HSE06@PBE predicts that Sb2SeTe2 (Pm) (remark: doubtful: the gap is so narrow that the bands may be crossed or inverted) has a calculated minimum direct energy gap of 0.071 eV. As measured, Sb2SeTe2 (alloy, R-3m) has a band gap of 0.42 eV (98 K, FTIR).
HSE06 predicts that a 2D sheet of tetradymite (Bi2Te2S) (R-3m) (2 layers) has a calculated minimum direct energy gap of 1.116 eV. In the lab, bulk Bi2Te2S (R-3m) shows a band gap of 0.22 eV (polycrystal, from the Seebeck coefficient against temperature).